In experiments on NdVO4 (I41/amd), the volume is 14.39 Å³/atom (diffraction). Calculations on zircon-type neodymium vanadate with r²SCAN+rVV10 yield a volume per atom of 14.4 Å³/atom.
As measured, Bi2Hg3S2Cl8 (C2/m) has a volume of 26.40 Å³/atom (293 K, diffraction). With BEEF-vdW, we obtain for Bi2Hg3S2Cl8 (C2/m) a volume per atom of 29.4 Å³/atom.
With BLYP, we obtain for Sr2Si5N8 (Pmn21) a volume per atom of 12.7 Å³/atom.
Experimentally, FeF2 (P42/mnm) has a volume of 12.17 Å³/atom (diffraction). With MS2, we obtain for rutile iron(II) fluoride (P42/mnm) a volume per atom of 12.1 Å³/atom.
Calculations on LuNiC2 (Amm2) with rVV10 yield a volume per atom of 11.8 Å³/atom.
Experimentally, RbBO2 (R-3c) has a volume of 16.12 Å³/atom (293 K, diffraction). With r²SCANh, we obtain for RbBO2 (R-3c) a volume per atom of 16.1 Å³/atom.
When NaLiHSiB3O8 (P21/c) is measured, the volume is 9.90 Å³/atom (298 K, diffraction). With LDA, we obtain for jadarite NaLiHSiB3O8 a volume per atom of 9.4 Å³/atom.
Experiment gives NaGe3P3 (Pmc21) a volume of 22.51 Å³/atom (93 K, diffraction). Calculations on NaGe3P3 (Pmc21) with revTPSS yield a volume per atom of 22.6 Å³/atom.
In the lab, IrGe (Pnma) shows a volume of 15.37 Å³/atom (diffraction). With LDA, we obtain for IrGe (Pnma) a volume per atom of 15.2 Å³/atom.
In experiments on CdSe (P63mc), the volume is 28.05 Å³/atom (diffraction). Calculations on wurtzite CdSe (P63mc) with B3LYP yield a volume per atom of 30.4 Å³/atom.
When La5Si3 (I4/mcm) is measured, the volume is 28.05 Å³/atom (diffraction). With LAK, we obtain for La5Si3 (I4/mcm) a volume per atom of 29.5 Å³/atom.
Experimentally, FeAl (Pm-3m) has a volume of 12.32 Å³/atom (diffraction). With r2SCAN, we obtain for CsCl-type iron monoaluminide a volume per atom of 12.6 Å³/atom.
As measured, VBO3 (R-3c) has a volume of 8.64 Å³/atom (diffraction). Calculations on calcite-type VBO3 (R-3c) with revPBE+D3 yield a volume per atom of 8.9 Å³/atom.
In the lab, HgSe (F-43m) shows a volume of 27.98 Å³/atom (diffraction). With SCAN, we obtain for tiemannite (mercury selenide) a volume per atom of 29.0 Å³/atom.
In experiments on Cs2ZnGe3Te8 (P212121), the volume is 35.86 Å³/atom (293 K, diffraction). Calculations on Cs2ZnGe3Te8 (P212121) with PBE yield a volume per atom of 39.8 Å³/atom.
As measured, KTaO3 (Pm-3m) has a volume of 12.69 Å³/atom (298 K, diffraction). With r²SCAN0, we obtain for cubic potassium tantalate a volume per atom of 12.5 Å³/atom.
When Ca4GdO(BO3)3 (Cm) is measured, the volume is 12.49 Å³/atom (diffraction). Calculations on GdCOB (Cm) with LAK yield a volume per atom of 12.7 Å³/atom.
Measurements on Cu2CdSnSe4 (I-42m) find a volume of 24.26 Å³/atom (diffraction). With PBE, we obtain for stannite copper cadmium tin selenide (I-42m) a volume per atom of 25.4 Å³/atom.
As measured, Zr5Si3 (P63/mcm) has a volume of 18.71 Å³/atom (diffraction). Calculations on Mn5Si3-type Zr5Si3 (P63/mcm) with revPBE yield a volume per atom of 19.6 Å³/atom.
With LDA, we obtain for lanthanum tritelluride (Cmcm) a volume per atom of 30.5 Å³/atom.
Calculations on cubic Laves phase lanthanum dialuminide (Fd-3m) with rev-vdW-DF2 yield a volume per atom of 22.2 Å³/atom.
In the lab, V2O5 (Pmmn) shows a volume of 12.80 Å³/atom (292 K, diffraction). Calculations on α-vanadium pentoxide with r²SCAN+rVV10 yield a volume per atom of 12.3 Å³/atom.
When CrCl3 (P3212) is measured, the volume is 22.60 Å³/atom (diffraction). With PBE+U, we obtain for chromium(III) chloride (C2/m) a volume per atom of 27.2 Å³/atom.
Experimentally, Sm2O3 (C2/m) has a volume of 14.97 Å³/atom (diffraction). With MACE-MPA-0 (a learned potential that was trained on PBE), at its own relaxed structure and not DFT's, we obtain for Sm2O3 (C2/m) a volume per atom of 15.2 Å³/atom.